Calculated properties

When In7Si2 in P4/mmm is calculated with r²SCAN, the calculated band gap is 0.00 eV.
When Zn3Sb2P4 in P-1 (spin polarisation off) is calculated with r2SCAN+rVV10, the calculated band gap is 0.79 eV.
When La2MgGeO6 in P-1 is calculated with r²SCAN, the calculated band gap is 4.20 eV.
Experimentally, RbF (NaCl structure, Fm-3m) has a band gap of 10.3 eV. We ran HSE06 on RbF in Cmcm and found that its calculated band gap is 8.01 eV.
When WSb2Se5 in P-1 is calculated with r2SCAN+rVV10, the calculated band gap is 0.49 eV.
We ran r2SCAN+rVV10 on GeNbSbO5 in P1 and found that its calculated band gap is 0.09 eV.
Measurements on BiPO4 (P21/c) find a band gap of 3.87 eV (powder, diffuse reflectance). We ran HSE06 on BiPO4 in P31m and found that its calculated band gap is 3.15 eV.
When BaCrRuH7 in P42/mmc is calculated with r²SCAN, the calculated band gap is 0.00 eV.
When WReCo2 in Amm2 is calculated with r²SCAN, the calculated band gap is 0.00 eV.
We ran r2SCAN+U on CrGe2O6 in I41md and found that its calculated band gap is 0.07 eV.
We ran HSE06 on Cs3Er2Br3Cl6 in P-3m1 (remark: 4f levels left out) and found that its calculated band gap is 5.71 eV.
When Zn4BeO5 in Cmc21 is calculated with r²SCAN, the calculated band gap is 2.00 eV.
We ran HSEsol on Cs2Au2HgBi2 in C2/m and found that its calculated band gap is 1.77 eV.
Measurements on Cr2S3 (R-3) find a band gap of 0.98 eV (powder, UV-Vis absorption). When rhombohedral Cr2S3 in R-3 is calculated with HSE06, the calculated band gap is 1.34 eV.
We ran HSE06 on SrN in C2/m and found that its calculated band gap is 0.97 eV.
We ran r2SCAN+rVV10 on TiSnWO7 in Cm and found that its calculated band gap is 0.90 eV.